Calculated properties

Formula  Space group  Theory  Volume [Å³/atom]  lab value
SnSO₅  Pnma  PBE  15.6  -
rock salt silicon carbide  -  PET-OMat-S (machine-learned potential)  8.4  SiC (R3m): volume 10.35 Å³/atom (diffraction)